DFT results

In experiments on AlHf (Cmcm) at ambient pressure, the melting point is 2073 K (congruent melting point from the assessed Al-Hf phase diagram). When CrB-type AlHf (at 20 GPa) is calculated with DFT (r2SCAN), the electronic density of states near the Fermi level (within about 0.2 eV) is 0.455 states/eV per atom, the Fermi velocity averaged over the Fermi surface is 5.470 10⁵ m/s and the melting temperature Tm is 2362 K.
We ran DFT (PBEsol) on orthorhombic NiTiSi4 in Amm2 (at 4 GPa) and found that its electronic density of states near the Fermi level (within about 0.2 eV) is 0.557 states/eV per atom.
We ran DFT-LDA on hexagonal W4VC5 in P-6m2 and found that its electronic density of states near the Fermi level (within about 0.2 eV) is 0.318 states/eV per atom.
Measurements on unstrained FeBr2 (hexagonal, P-3m1) find an ordered moment of 4.4 μB (for Fe, neutron diffraction). We ran DFT-LDA on trigonal FeBr2 in P-3m1 (in the FeCl2 lattice) and found that its electronic density of states near the Fermi level (within about 0.2 eV) is 0.700 states/eV per atom, its Fermi velocity averaged over the Fermi surface is 1.597 10⁵ m/s, its spin polarization ratio near the Fermi energy is -98.12 % and its largest local spin magnetic moment μ_spin is 3.287 μB.
When CrB-type WB is calculated with DFT-LDA, the electronic density of states near the Fermi level (within about 0.2 eV) is 0.406 states/eV per atom and the Fermi velocity averaged over the Fermi surface is 6.592 10⁵ m/s.
We ran DFT (r2SCAN) on hexagonal ordered Hf0.5Ti0.5B2 in P6/mmm ([0001] axis strained by +3.6%, remaining dimensions unchanged) and found that its electronic density of states near the Fermi level (within about 0.2 eV) is 0.114 states/eV per atom, its strain energy is 15.78 meV atom⁻¹ and its applied uniaxial stress (σ > 0 for tension) is 15.11 GPa.
We ran DFT-LDA on shandite In2Co3S2 and found that its electronic density of states near the Fermi level (within about 0.2 eV) is 0.737 states/eV per atom.
When alpha-Ta (+4.5% (110) biaxial strain, out-of-plane dimension fixed) is calculated with DFT-LDA, the electronic density of states near the Fermi level (within about 0.2 eV) is 1.551 states/eV per atom and the Fermi velocity averaged over the Fermi surface is 5.204 10⁵ m/s.
We ran rSCAN on cubic MoTa in Pm-3m (shear strain of +3.6% between the [001] and [110] directions) and found that its electronic density of states near the Fermi level (within about 0.2 eV) is 0.598 states/eV per atom, its Fermi velocity averaged over the Fermi surface is 7.767 10⁵ m/s and its τ is 2.189 GPa.
We ran r2SCAN+rVV10 on tetragonal Ti2CS2 in I4/mmm (remark: doubtful) and found that its electronic density of states near the Fermi level (within about 0.2 eV) is 0.197 states/eV per atom.
We ran PBE+D3(BJ) on tetragonal MgSe2 in I4/mmm and found that its electronic density of states near the Fermi level (within about 0.2 eV) is 0.374 states/eV per atom and its Fermi velocity averaged over the Fermi surface is 4.407 10⁵ m/s.
When Ru2Ni in P4/nmm (+1% biaxial strain in the (100) plane) is calculated with vdW-DF, the electronic density of states near the Fermi level (within about 0.2 eV) is 1.315 states/eV per atom.
When orthorhombic Ru2WZr3Si3 in Amm2 (+3% equibiaxial strain in (001)) is calculated with SCAN, the electronic density of states near the Fermi level (within about 0.2 eV) is 0.400 states/eV per atom.
We ran DFT-LDA on tetragonal Ga2O2Se in I4/mmm and found that its electronic density of states near the Fermi level (within about 0.2 eV) is 0.189 states/eV per atom.
When triclinic B4N2AsP in P1 is calculated with r2SCAN+rVV10, the electronic density of states near the Fermi level (within about 0.2 eV) is 0.120 states/eV per atom.
We ran DFT (PBEsol) on XA-type AlCoCr2 (remark: doubtful) and found that its electronic density of states near the Fermi level (within about 0.2 eV) is 0.860 states/eV per atom and its Fermi velocity averaged over the Fermi surface is 1.633 10⁵ m/s.
We ran RPBE on rhombohedral MoNb in R-3m and found that its electronic density of states near the Fermi level (within about 0.2 eV) is 0.931 states/eV per atom.
When zinc-blende Sn0.5Ge0.5 ([111] axis strained uniaxially by +0.5%) is calculated with DFT (PBE), the electronic density of states near the Fermi level (within about 0.2 eV) is 0.060 states/eV per atom, the strain energy is 0.143 meV atom⁻¹ and the applied uniaxial stress (σ > 0 for tension) is 0.388 GPa.
When trigonal Pt2CoFe3 in P3m1 is calculated with WC, the electronic density of states near the Fermi level (within about 0.2 eV) is 1.143 states/eV per atom, the spin polarization ratio near the Fermi energy is -62.70 % and the largest local spin magnetic moment μ_spin is 2.785 μB.
When monoclinic B2NAs in C2/m is calculated with GFN1-xTB (tight binding), the electronic density of states near the Fermi level (within about 0.2 eV) is 0.118 states/eV per atom.
When trigonal CuAuGe2 in P-3m1 (-1% equibiaxial strain in (10-10)) is calculated with vdW-DF-cx, the electronic density of states near the Fermi level (within about 0.2 eV) is 0.343 states/eV per atom and the Fermi velocity averaged over the Fermi surface is 10.14 10⁵ m/s.
We ran PW91+SOC on Si3GeSn2 in Imm2 (+3% uniaxial strain along [010]) and found that its electronic density of states near the Fermi level (within about 0.2 eV) is 0.131 states/eV per atom.
When trigonal ordered Si0.5Sn0.5 in P3m1 is calculated with DFT (PBEsol), the electronic density of states near the Fermi level (within about 0.2 eV) is 0.144 states/eV per atom.
We ran DFT (PBE) on monoclinic Nb3W4 in C2/m (in the W4Mo3 lattice) and found that its electronic density of states near the Fermi level (within about 0.2 eV) is 0.462 states/eV per atom.